brownmillerite Ca2FeMnO5, absolute temperature 300 K; r2SCAN+U; κL along a: 4.2 W m-1 K-1; b-axis lattice thermal conductivity: 4.0 W m-1 K-1; c-axis lattice thermal conductivity: 4.6 W m-1 K-1
As2Se3 (C2/m), at 300 K; r2SCAN+rVV10; cubic force at classical thermal amplitudes (% of harmonic): 18; 4ph percentage of the scattering rate of heat-carrying modes: 11; coherences' conductivity κC as a percentage of total lattice thermal conductivity: 16
monoclinic LaMnNbO6Sr (#7); r2SCAN+U and HSE06 (remark: signs depend on the cell's orientation); piezoelectric strain coefficient d11: -1.5 pC/N; piezoelectric strain coefficient d12: 0.3 pC/N; piezoelectric strain coefficient d13: 0.3 pC/N; piezoelectric strain coefficient d15: 2.9 pC/N; piezoelectric strain coefficient d24: -4.9 pC/N; piezoelectric strain coefficient d26: -3.5 pC/N
Ni2FeRhO6 (R3), at 600 K; r2SCAN+U; lattice thermal conductivity: 6.0 W m-1 K-1; κL (isotopically pure): 6.1 W m-1 K-1; lattice thermal conductivity at a grain size of 100 nm: 4.5 W m-1 K-1; lattice contribution to the thermal diffusivity: 1.6 mm²/s; ρc_v: 3.88 MJ/(m³ K); heat-capacity-weighted phonon–phonon linewidth in per cent of frequency: 3.0
orthorhombic barium strontium silicide BaSrSi (#62), absolute temperature 300 K; DFT (r2SCAN); cubic force at classical thermal amplitudes (% of harmonic): 20; 4ph percentage of the scattering rate of heat-carrying modes: 7; coherences' conductivity κC as a percentage of total lattice thermal conductivity: 11
Sr4Mg6F19 (I23); DFT (r2SCAN); per-axis rms displacement of Sr atoms from equilibrium at 298 K: 0.108 Å; per-axis rms displacement of Mg atoms from equilibrium at 298 K: 0.088 Å; per-axis rms displacement of F atoms from equilibrium at 298 K: 0.117 Å
Ba2Ca2P2O (I4/mmm); HSE06 + SOC; intrinsic carrier density at 600 K: 5.8e+14 per cm³; intrinsic carrier density at 900 K: 4.6e+16 per cm³
alpha-Al3Y; DFT (r2SCAN); TCR at 300 K: 0.39 % per K; volume resistivity at 77 K: 1.7 μΩ·cm; ρ_wire (8 nm, 300 K, best of three axes): 16 μΩ·cm; current-weighted MFP at 300 K: 12 nm; τ_Drude (300 K): 16 fs; electronic heat conductivity λe at 300 K by the Wiedemann–Franz–Lorenz law: 48 W m-1 K-1
Ca4MnF10 (R-3m); r2SCAN+U; minimum Mn–F interatomic distance: 2.19 Å; minimum Ca–F interatomic distance: 2.32 Å
monoclinic bismuth oxide BiO2 (#15), inner-shell 4f electrons of Bi atoms, reference: bismuth, in space group 166; DFT (r2SCAN); VBM-referenced binding energy (BE): 156.63 eV; binding energy shift ΔEB: -0.37 eV; initial-state shift: -1.44 eV; core-hole screening contribution to the binding energy shift: 1.08 eV
monoclinic zinc tin selenide ZnSn2Se4 (#5); r2SCAN and r2SCAN+rVV10; highest LO frequency of the IR-active modes: 244 cm^-1
orthorhombic bismuth copper oxide Bi3CuO6 (#36); DFT (r2SCAN); formation energy: -1.02 eV per atom
half-Heusler AsIrZr (#216), absolute temperature 300 K; DFT (r2SCAN); 50% thermal conductivity accumulation frequency at 100 nm grain size: 90 cm^-1; 90% thermal conductivity accumulation frequency at 100 nm grain size: 169 cm^-1
orthorhombic niobium nickel telluride NbNiTe5 (#63), p-type transport; HSE06 + SOC; thermopower at 300 K for a doping level of 1e+18 cm⁻³: 1 μV K⁻¹; thermopower at 300 K for a doping level of 1e+19 cm⁻³: 1 μV K⁻¹; thermopower at 300 K for a doping level of 1e+20 cm⁻³: 1 μV K⁻¹; thermopower at 300 K for a doping level of 1e+21 cm⁻³: -1 μV K⁻¹
monoclinic barium calcium tin telluride Ba2CaSnTe4 (#10); hybrid DFT (HSE06); high-frequency dielectric constant: 7.46; n: 2.73; linear birefringence: 0.134; sub-bandgap reflectance: 0.215; electronic polarisability: 48.8 Å³ per formula unit
Zr2O(AsO4)2 (Cmce); DFT (r2SCAN); root mean square displacement (RMSD) of Zr along the crystallographic a axis at 298 K: 0.065 Å; rms displacement of Zr along the b axis at 298 K: 0.058 Å; root-mean-square displacement of zirconium along the c axis at 298 K: 0.065 Å; root mean square displacement (RMSD) of As along the crystallographic a axis at 298 K: 0.069 Å; rms displacement of As along the b axis at 298 K: 0.059 Å; root-mean-square displacement of arsenic along the c axis at 298 K: 0.058 Å
TlTmTe2 (R-3m); r2SCAN+rVV10; formation energy: -1.21 eV per atom
rhombohedral F3O4PSn3 (#146); DFT (r2SCAN); formation energy: -2.17 eV per atom
cubic intermetallic PrBi (#225); r2SCAN + SOC (remark: The undoped crystal's own electrons and holes change the coefficient by 10 μV/K or more up to 10²⁰ per cm³ at 300 K, up to 10²¹ at 600 K and up to 10²¹ at 900 K, and the second set's often at heavier doping and lower temperature too. Those values, of which some even have their sign reversed, hang on the overlap, and on giving electrons and holes the same relaxation time. r2SCAN can close a real gap. In the DFT code and without spin-orbit coupling, HSE06 gives these bands no gap); Seebeck coefficient at zero doping and T = 300 K: -13 μV K⁻¹; Seebeck coefficient at zero doping and T = 600 K: -23 μV K⁻¹; Seebeck coefficient at zero doping and T = 900 K: -27 μV K⁻¹
orthorhombic sodium aluminum oxide NaAlO2 (#33); DFT (r2SCAN); longitudinal piezoelectric e constant maximised over direction: 0.85 C/m²; maximum d33 over all directions: 9.4 pC/N; largest piezoelectric shear constant d: 14.3 pC/N; hydrostatic charge coefficient dh (absolute value): 1.8 pC/N; longitudinal piezoelectric g constant maximised over direction: 142 mV m/N; maximum piezoelectric coupling k² for the thickness mode: 8.4 %
Ag2B2Se3S (C2), electrons; HSE06 + SOC; thermopower at 900 K for a doping level of 1e+18 cm⁻³: -506 μV K⁻¹; thermopower at 900 K for a doping level of 1e+19 cm⁻³: -312 μV K⁻¹; thermopower at 900 K for a doping level of 1e+20 cm⁻³: -150 μV K⁻¹
orthorhombic intermetallic CaPdIn2 (#63); DFT (r2SCAN); root mean square displacement (RMSD) of In along the crystallographic a axis at 298 K: 0.097 Å; rms displacement of In along the b axis at 298 K: 0.106 Å; root-mean-square displacement of indium along the c axis at 298 K: 0.090 Å
ABW-type AlO4RbSi; DFT (r2SCAN); mean on-site force constant Φii of Rb: 31 N/m; mean on-site force constant Φii of Al: 486 N/m; mean on-site force constant Φii of Si: 776 N/m; mean on-site force constant Φii of O: 342 N/m
tetragonal yttrium cadmium germanide Y2CdGe2 (#127); DFT (r2SCAN); orientation-averaged linear expansion coefficient α(300 K): 13.7 10⁻⁶/K; average linear CTE (300–1000 K): 14.0 10⁻⁶/K; αL (full QHA, 300 K): 14.8 10⁻⁶/K; average Gruneisen parameter at 300 K: 1.80; rate of pressure rise with temperature at constant volume at 300 K: 3.2 MPa/K; ΔVZP/V_static: 0.40 % of volume
cubic gadolinium phosphide GdP (#225); DFT (r2SCAN); total magnetic moment per atom: 0.00 μ_B/atom
tetragonal potassium lithium telluride KLiTe (#129), p-type transport; HSE06 + SOC; thermopower at 900 K for a doping level of 1e+18 cm⁻³: 687 μV K⁻¹; thermopower at 900 K for a doping level of 1e+19 cm⁻³: 489 μV K⁻¹; thermopower at 900 K for a doping level of 1e+20 cm⁻³: 295 μV K⁻¹; thermopower at 900 K for a doping level of 1e+21 cm⁻³: 135 μV K⁻¹
monoclinic Au2CaO16S4 (#12), p-type transport; HSE06 + SOC (remark: The holes are so heavy that they may hop rather than move in bands, which the calculation assumes); thermopower at 300 K for a doping level of 1e+18 cm⁻³: 776 μV K⁻¹; thermopower at 300 K for a doping level of 1e+19 cm⁻³: 578 μV K⁻¹; thermopower at 300 K for a doping level of 1e+20 cm⁻³: 379 μV K⁻¹; thermopower at 300 K for a doping level of 1e+21 cm⁻³: 173 μV K⁻¹
scheelite GeO4Th, p-type transport; r2SCAN + SOC; thermopower at 900 K for a doping level of 1e+18 cm⁻³: 877 μV K⁻¹; thermopower at 900 K for a doping level of 1e+19 cm⁻³: 679 μV K⁻¹; thermopower at 900 K for a doping level of 1e+20 cm⁻³: 481 μV K⁻¹; thermopower at 900 K for a doping level of 1e+21 cm⁻³: 283 μV K⁻¹
cubic intermetallic HfNb15 (#221); DFT (r2SCAN); superconducting transition temperature for μ* = 0.10: 21 K; superconducting transition temperature for μ* = 0.16: 16 K
orthorhombic AsMgPSn (#24); r2SCAN + SOC; σa/τ (undoped, 900 K): 0.00098 ×10¹⁸ per Ω m s; intrinsic b-axis conductivity per unit relaxation time (σb/τ) at T = 900 K: 0.00098 ×10¹⁸ per Ω m s; ratio of c-axis electrical conductivity to relaxation time at 900 K without doping: 0.00096 ×10¹⁸ per Ω m s
orthorhombic Cu2GaO7Sr2Y (#46); DFT (r2SCAN); volume per atom: 12.9 Å³/atom; vs measured: volume = 12.97 Å³/atom (diffraction)
mackinawite (FeS), absolute temperature 600 K; r2SCAN+rVV10; cubic force at classical thermal amplitudes (% of harmonic): 29; 4ph percentage of the scattering rate of heat-carrying modes: 50; coherences' conductivity κC as a percentage of total lattice thermal conductivity: 3